DFT results

- rock-salt CaS (Fm-3m): AM05 volume per atom 23 Å^3/atom; vs expt.: volume = 23.03 Å³/atom (diffraction)
- Sn₄S₅Se₃ (Cm), -1.6% biaxial strain in the (001) plane: PBEsol elastic strain energy 4.041 meV atom⁻¹, half-trace of the in-plane stress tensor (compression negative) -1.659 GPa
- InGa3N4 (Cm), +3% biaxial strain in the (100) plane, other dimensions held: PBEsol average nearest-neighbor distance ⟨dNN⟩ 2.000 Å, distance from gallium to the closest atom in its first coordination shell 1.955 Å, longest Ga–X distance (X = first-shell neighbor) 2.073 Å
- Ge₃Si (P3m1), +1.8% shear strain between [1-100] and [0001]: PBE0 calculated band-gap energy 1.3 eV
- BaSnHf₂O₆ (P4/mmm): PBEsol calculated band-gap energy 2.8 eV
- Mn₂Sb₂Te₅ (P-3m1): PBE+D3(BJ) calculated band-gap energy 0.0 eV
- GaVC₂ (P3m1), +1% biaxial strain in the (0001) plane: PET-OMAD-S (machine-learned potential) volume per atom 12 Å^3/atom
- GeSi5 (I-4m2), -0.75% biaxial strain in the (001) plane: GFN1-xTB (tight binding) (remark: without LO-TO splitting) highest phonon wavenumber at q = 0 (without LO–TO splitting) 446 cm⁻¹
- HgZnS₂ (P3m1), -0.5% biaxial strain in the (10-10) plane: Stillinger-Weber (force field) volume per atom 22 Å^3/atom
- WS₂ (P6₃/mmc), +1.2% biaxial strain in the (0001) plane: GFN1-xTB (tight binding) elastic strain energy 3.561 meV atom⁻¹, half-trace of the in-plane stress tensor (compression negative) 2.730 GPa
- Li₂AgHF₂ (P-3m1), -0.75% biaxial strain in the (0001) plane: PBEsol (remark: doubtful) near-Fermi-level density of states (DOS, window half-width ≈ 0.2 eV) 0.086 states/eV per atom
- EuGa₃Al (I4mm), +2.4% uniaxial strain along [001]: PBE net magnetic moment μ 1.4 μB/atom
- SnSi₃CGe₃ (Cm), +1% biaxial strain in the (100) plane: LDA calculated band-gap energy 0.0 eV
- AlTiO3 (P3m1), on the lattice of AlYO3: LDA near-Fermi-level density of states (DOS, window half-width ≈ 0.2 eV) 0.739 states/eV per atom, spin polarization ratio near the Fermi energy 92.47 %, maximum local spin moment 0.717 μB
- SbGa₂P₂As (Imm2), -3% biaxial strain in the (100) plane, other dimensions held: PBE calculated band-gap energy 0.0 eV
- NaBiS2 (R-3m), +2.25% biaxial strain in the (0001) plane: MACE-MPA-0 (machine-learned potential) volume per atom 25 Å^3/atom
- InAlSb₂ (P-4m2): r2SCAN volume per atom 32 Å^3/atom
- CdPtH₆ (R-3), at 3 GPa: PBEsol (remark: doubtful) harmonic average of the effective mass of holes over crystal directions 0.491 m_0
- La₂CCl (R-3m): PBEsol unit cell dimension a 3.813 Å, length of lattice vector c 21.59 Å, density 5.960 g/cm3, average nearest-neighbor distance ⟨dNN⟩ 2.739 Å; vs expt.: a = 3.878, c = 21.691 Å (diffraction)
- HfTiF8 (P2): PBE+D3(BJ) formation enthalpy -3.5 eV atom⁻¹
- perovskite KMgF3 (Pm-3m), +1.5% uniaxial strain along [110]: PBEsol density 3.135 g/cm3, average nearest-neighbor distance ⟨dNN⟩ 2.157 Å, distance from potassium to the closest atom in its first coordination shell 2.807 Å, longest K–X distance (X = first-shell neighbor) 2.860 Å, mean transverse strain ε_trans -0.348 %; vs expt.: unstrained KMgF3 (Pm-3m): density = 3.2 g/cm³
- PtTe₂ (P-3m1): LDA+SOC near-Fermi-level density of states (DOS, window half-width ≈ 0.2 eV) 0.466 states/eV per atom, mean carrier speed at the Fermi energy 5.278 10⁵ m/s
- Ce₂YLuO₆ (Pm): r2SCAN (remark: doubtful) harmonic average of the effective mass of holes over crystal directions 7.227 m_0
- MgZnGe₂O₄ (Cm): PBEsol volume per atom 13 Å^3/atom